Calculated properties

PBE+D3 run on HoFeO3 in Pnma (remark: 4f levels left out) finished: calculated minimum direct energy gap = 0.52 eV [observed: band gap 2.07 eV (orthorhombic GdFeO3-type perovskite, powder, 300 K, UV-Vis-NIR absorption)]
revPBE+D3 run on siderite (iron carbonate) in #167 (remark: D3 may have made this false) finished: calculated minimum direct energy gap = 0.41 eV